Simulation summary

Bi2OS2 (space group P4/nmm, tetragonal) by HSE06+D3 => theoretical band gap 1.23 eV [measured: band gap 0.99 eV (tetragonal layered, CeOBiS2 type, powder, diffuse reflectance)]
MoNbPtTi (space group F-43m, cubic) by PBEsol+SOC => theoretical band gap 0.00 eV
Mg2SiSe4 (space group Fd-3m) by DFT-HSE06 => theoretical band gap 0.94 eV
Ag2AuSbTe4 (space group I-42m, tetragonal) by HISS (remark: doubtful) => theoretical band gap 0.23 eV